Simulation summary

Task: estimate the GW (G0W0 from PBE) result for α-LiAlO$_{2}$ (+2.4% uniaxial deformation along [1-100], cell otherwise fixed).
Answer: calculated E$_{g}$^dir 8.558 eV

Task: estimate the rVV10 result for W3MoS8 (space group P-6m2).
Answer: calculated E$_{g}$^dir 1.360 eV
Experiment gives Mo0.25W0.75S2 (alloy, P63/mmc) a band gap of 2.27 eV (1 layer, 300 K, scanning tunnelling spectroscopy).